Calculated properties

ZnTe (F-43m), +2% uniaxial strain along [111]; GGA-PBEsol; computed lowest direct bandgap: 1.146 eV [experiment: unstrained ZnTe (F-43m): band gap = 2.26 eV (bulk)]
GaBP$_2$ (P3m1, trigonal); PBE0; computed lowest direct bandgap: 2.557 eV
TiPdGe (F$\bar{4}$3m, cubic); GW (G0W0@PBE); computed lowest direct bandgap: 1.868 eV
Al$_3$P$_2$As (I$\bar{4}$m2, tetragonal), on the lattice of Ga3P2As; HSE06@PBE; computed lowest direct bandgap: 2.568 eV
NaCl-type LiI, +1.5% biaxial strain in the (001) plane; HSE06@PBE; computed lowest direct bandgap: 5.331 eV [experiment: unstrained LiI (rock salt, Fm-3m): band gap = 6.1 eV (mostly low-temperature values)]
KLiSe (P4/nmm, tetragonal), on the lattice of KLiTe; HSE; computed lowest direct bandgap: 2.753 eV
PbCl2 (Fm-3m); RPBE; computed lowest direct bandgap: 3.705 eV [experiment: PbCl2 (orthorhombic, Pnma): band gap = 4.86 eV (5 K, from n=1 and n=2 excitons, assumed hydrogenic, exciton series)]
ZnO (F-43m); GW (G0W0@PBEsol); computed lowest direct bandgap: 1.826 eV [experiment: band gap = 3.27 eV (zinc blende)]
rock-salt BaSe; B3PW91; computed lowest direct bandgap: 3.511 eV [experiment: smallest direct gap = 3.66 eV (NaCl type, single crystal, 2 K, direct gap at X point)]
CaZnO$_2$ (I4$_1$/amd, tetragonal); r²SCAN; computed lowest direct bandgap: 3.636 eV
beta-cristobalite SiO$_2$ (I$\bar{4}$2d, tetragonal); GW (G0W0@PBE); computed lowest direct bandgap: 8.934 eV [experiment: SiO2 (P42/mnm): optical gap = 8.75 eV (single crystal, 290 K, optical absorption threshold)]
In$_2$AlN$_3$ (P$\bar{3}$m1, trigonal), +1.5% shear strain between [0001] and [11-20]; GGA-PBEsol; computed lowest direct bandgap: 1.200 eV
LuScInN3 (I4mm); HSEsol; computed lowest direct bandgap: 1.517 eV
cuprite (Cu$_2$O), at 16 GPa; WC; computed lowest direct bandgap: 0.737 eV [experiment: Cu2O (Pn-3m) at ambient pressure: band gap = 2.2 eV (direct)]
marcasite-type FeSe$_2$ (Pnnm, orthorhombic), at 2 GPa; GW (G0W0@PBE); computed lowest direct bandgap: 0.985 eV
rock-salt PbTe, +2.25% biaxial strain in the (001) plane; GGA-PBEsol; computed lowest direct bandgap: 0.711 eV [experiment: unstrained PbTe (rocksalt, Fm-3m): smallest direct gap = 0.32 eV (300 K)]